Computed values

Ge6Se7S5 (No. 1) / DFT (PBEsol) (remark: doubtful) / mh* (harmonic average over directions) 2.601 m_0
delafossite PdCoO2 (R-3m), (11-20) surface, 8.4 Å film / DFT (PBE) (remark: doubtful: it includes the strain energy of another functional's geometry) / specific surface energy 1.5 J/m2
ordered Na0.5Li2.5P (No. 156) / DFT (PBEsol) / V/N 16 Å³/atom
SnSi2 (No. 12), (100)-oriented surface, d_slab = 18.5 Å, hydrogen termination / SCAN / IP 4.6 eV
GeSi7 (R3), neutral Ge-on-Si antisite (site 2 of 3), 32-atom cell / GFN1-xTB (tight binding) / DOS near EF (about ±0.4 eV) 0.238 states/eV per atom
BN (No. 42), neutral hydrogen interstitial defect, 24-atom simulation cell, +0.75% equibiaxial strain parallel to (010) / rev-vdW-DF2 (remark: doubtful: the moment doesn't fit the electron count, so bands are partly filled on this k-mesh) / calculated width of the largest electronic gap close to EF 3.135 eV / calculated HOMO-LUMO energy gap ΔEHL 0.000 eV; vs observed: undoped BN (phase not stated): band gap = 6.4 eV (300 K, indirect)
Mg5Zn2O7 (No. 12) / DFT (PBEsol) / bulk modulus 165 GPa
BiSb (No. 11), (010)-oriented surface, t_film = 6.7 Å / rVV10 / E_vac − E_CBM 4.5 eV
HfSnGe2O8 (No. 119) / MS2 / average electron effective mass 0.29 m_0
ordered InSe0.75S0.25 (No. 12), nanosheet, 1L nanosheet / r²SCAN+D4 (remark: doubtful: it includes the strain energy of another functional's geometry) / E_f -0.6 eV per atom
NaLaHfZrO6 (No. 82) / DFT (PBE) / V/N 14 Å³/atom
Mn2Fe2Co (No. 12) / DFT (PBEsol) / V/N 11 Å³/atom
TiMoAl6 (C2/m), (010) surface, 3.8 Å film / r²SCAN+D3(BJ)-ATM (remark: doubtful: it includes the strain energy of another functional's geometry) / specific surface energy 2.2 J/m2
Hg2PbSnS4 (Cmmm) / SevenNet-0 (machine-learned potential) / E_f -0.2 eV per atom
LaNiSi (No. 109) / r2SCAN meta-GGA / DOS near EF (about ±0.2 eV) 0.742 states/eV per atom
zinc-blende HgSe / AM05 / V/N 30 Å³/atom; vs observed: volume = 27.98 Å³/atom (diffraction)